In experiments on unstrained AlP (zincblende, F-43m), the smallest direct gap is 3.62 eV (298 K).
Task: estimate the GW (G0W0 from PBEsol) result for 2H-AlP (biaxially strained by -0.75% in the (0001) plane).
Answer: calculated minimum direct energy gap 3.432 eV

Task: estimate the DFT-HSE06 result for trigonal Cd7BeS6Se2 (No. 156) (biaxially strained by -1% in the (11-20) plane).
Answer: calculated minimum direct energy gap 1.723 eV, strain energy per atom 1.528 meV/atom and average in-plane normal stress (+ tensile, − compressive) -0.842 GPa

As measured, unstrained Ba3V2O8 (R-3m) has a band gap of 3.8 eV (powder, diffuse reflectance).
Task: estimate the DFT-r2SCAN result for gurimite (Ba3V2O8) (biaxially strained by +1% in the (0001) plane).
Answer: calculated minimum direct energy gap 4.282 eV

Q: What does GW (G0W0 from HSE06) give for hexagonal GeC (No. 194) (-3.6% strain along [0001], no Poisson relaxation)?
A: The calculated minimum direct energy gap is 0.885 eV.

Q: What does DD-r2SCANH give for CaV2O6 (C2/m) (+2.4% biaxial strain in the (001) plane)?
A: The calculated minimum direct energy gap is 5.533 eV.

Q: What does DFT-r2SCAN give for triclinic Cu2ZnZrSSe3 (No. 1)?
A: The calculated minimum direct energy gap is 1.390 eV.

Task: estimate the DFT-HSE06 result for trigonal NaCaScF6 (No. 143) (at the lattice parameters of NaCaYF6).
Answer: calculated minimum direct energy gap 8.511 eV

Q: What does GW (G0W0 from PBE) give for SnGeO4 (Cmmm)?
A: The calculated minimum direct energy gap is 2.762 eV.